First-principles data

Q: What does r²SCAN+rVV10 give for a (111) slab of MoNbKO₆ in Cc?
A: The surface energy is 0.70 J/m².

Q: What does SCAN give for beta-SrBr2 in Fm-3m?
A: The volume is 33.1 Å³ per atom.
When SrBr2 (P4/n) is measured, the volume is 32.22 Å³/atom (diffraction).